Computed values

Ho2CrO6 (C2/c)
functional: r²SCAN, quasi-harmonic to first order
mean linear thermal expansion coefficient at 300 K from r2SCAN: 12.3 ppm/°C
mean linear CTE (300–1000 K, r2SCAN): 13.4 ppm/°C
r2SCAN-calculated mean Grüneisen constant at 300 K: 1.83
isochoric temperature derivative of pressure at 300 K from r2SCAN: 4.78 MPa/K

DyWB4 (Pbam)
functional: r²SCAN, quasi-harmonic to first order
mean linear thermal expansion coefficient at 300 K from r2SCAN: 5.1 ppm/°C
mean linear CTE (300–1000 K, r2SCAN): 6.6 ppm/°C
r2SCAN-calculated mean Grüneisen constant at 300 K: 1.34
isochoric temperature derivative of pressure at 300 K from r2SCAN: 3.47 MPa/K

LiSn3 (F-43m)
functional: r²SCAN, quasi-harmonic to first order
mean linear thermal expansion coefficient at 300 K from r2SCAN: 12.6 ppm/°C
mean linear CTE (300–1000 K, r2SCAN): 13.2 ppm/°C
r2SCAN-calculated mean Grüneisen constant at 300 K: 1.01
isochoric temperature derivative of pressure at 300 K from r2SCAN: 1.37 MPa/K

MoCoB4 (P-6m2)
functional: r²SCAN, quasi-harmonic to first order
mean linear thermal expansion coefficient at 300 K from r2SCAN: 5.1 ppm/°C
mean linear CTE (300–1000 K, r2SCAN): 7.0 ppm/°C
r2SCAN-calculated mean Grüneisen constant at 300 K: 1.29
isochoric temperature derivative of pressure at 300 K from r2SCAN: 4.11 MPa/K

Ba2Bi3 (Immm)
functional: r²SCAN+rVV10, quasi-harmonic to first order
mean linear thermal expansion coefficient at 300 K from r2SCAN: 20.6 ppm/°C
r2SCAN-calculated mean Grüneisen constant at 300 K: 2.09
isochoric temperature derivative of pressure at 300 K from r2SCAN: 2.24 MPa/K

half-Heusler ZrIrSb
functional: r²SCAN, quasi-harmonic to first order
mean linear thermal expansion coefficient at 300 K from r2SCAN: 6.5 ppm/°C
mean linear CTE (300–1000 K, r2SCAN): 6.8 ppm/°C
r2SCAN-calculated mean Grüneisen constant at 300 K: 1.69

AlB2-type MgB2 (P6/mmm)
functional: r²SCAN, quasi-harmonic to first order
mean linear thermal expansion coefficient at 300 K from r2SCAN: 8.5 ppm/°C
mean linear CTE (300–1000 K, r2SCAN): 11.2 ppm/°C
r2SCAN-calculated mean Grüneisen constant at 300 K: 1.30
isochoric temperature derivative of pressure at 300 K from r2SCAN: 3.66 MPa/K
experiment: linear thermal expansion coefficient = 8.1 10⁻⁶/K

CaHF (F-43m)
functional: r²SCAN, quasi-harmonic to first order
mean linear thermal expansion coefficient at 300 K from r2SCAN: 18.8 ppm/°C
r2SCAN-calculated mean Grüneisen constant at 300 K: 1.65

Nd3Gd(BO3)4 (Pm)
functional: r²SCAN, quasi-harmonic to first order
mean linear thermal expansion coefficient at 300 K from r2SCAN: 13.0 ppm/°C
mean linear CTE (300–1000 K, r2SCAN): 14.2 ppm/°C
r2SCAN-calculated mean Grüneisen constant at 300 K: 1.95
isochoric temperature derivative of pressure at 300 K from r2SCAN: 4.61 MPa/K

BaB2C6 (Fmm2)
functional: r²SCAN, quasi-harmonic to first order
mean linear thermal expansion coefficient at 300 K from r2SCAN: 2.7 ppm/°C
mean linear CTE (300–1000 K, r2SCAN): 4.0 ppm/°C
r2SCAN-calculated mean Grüneisen constant at 300 K: 0.54
isochoric temperature derivative of pressure at 300 K from r2SCAN: 0.74 MPa/K

PmNbO4 (C2/c)
functional: r²SCAN, quasi-harmonic to first order
mean linear thermal expansion coefficient at 300 K from r2SCAN: 13.1 ppm/°C
mean linear CTE (300–1000 K, r2SCAN): 14.2 ppm/°C
r2SCAN-calculated mean Grüneisen constant at 300 K: 1.91
isochoric temperature derivative of pressure at 300 K from r2SCAN: 4.59 MPa/K

fergusonite SmNbO4
functional: r²SCAN, quasi-harmonic to first order
mean linear thermal expansion coefficient at 300 K from r2SCAN: 11.7 ppm/°C
mean linear CTE (300–1000 K, r2SCAN): 12.8 ppm/°C
r2SCAN-calculated mean Grüneisen constant at 300 K: 1.82
isochoric temperature derivative of pressure at 300 K from r2SCAN: 4.45 MPa/K

rock-salt LaS (Fm-3m)
functional: r²SCAN, quasi-harmonic to first order
mean linear thermal expansion coefficient at 300 K from r2SCAN: 9.9 ppm/°C
mean linear CTE (300–1000 K, r2SCAN): 10.6 ppm/°C
r2SCAN-calculated mean Grüneisen constant at 300 K: 1.59
isochoric temperature derivative of pressure at 300 K from r2SCAN: 2.45 MPa/K
experiment: linear thermal expansion coefficient = 11.5 10⁻⁶/K

half-Heusler HfIrSb
functional: r²SCAN, quasi-harmonic to first order
mean linear thermal expansion coefficient at 300 K from r2SCAN: 6.3 ppm/°C
mean linear CTE (300–1000 K, r2SCAN): 6.6 ppm/°C
r2SCAN-calculated mean Grüneisen constant at 300 K: 1.68

B1 ZnO
functional: r²SCAN, quasi-harmonic to first order
mean linear thermal expansion coefficient at 300 K from r2SCAN: 13.9 ppm/°C
mean linear CTE (300–1000 K, r2SCAN): 15.3 ppm/°C
r2SCAN-calculated mean Grüneisen constant at 300 K: 2.15
isochoric temperature derivative of pressure at 300 K from r2SCAN: 7.81 MPa/K
experiment: ZnO (Fm-3m): linear thermal expansion coefficient = 15.9 10⁻⁶/K (nanostructure, 298 K, X-ray powder diffraction); ZnO (P63mc): Grüneisen parameter = 0.64 (298 K)

KNaTe (P4/nmm)
functional: r²SCAN+rVV10, quasi-harmonic to first order
mean linear thermal expansion coefficient at 300 K from r2SCAN: 29.2 ppm/°C
r2SCAN-calculated mean Grüneisen constant at 300 K: 1.40
isochoric temperature derivative of pressure at 300 K from r2SCAN: 1.64 MPa/K